DFT results

formula & space group & measured & theory & calculated Tran–Blaha modified Becke–Johnson (TB-mBJ) electronic band gap [eV] \\
\hline
GaInS3 & Cmc2_1, No. 36 & GaInS3 (P61): band gap = 2.73 eV (imaging spectroscopic ellipsometry) & mBJ & 2.82 \\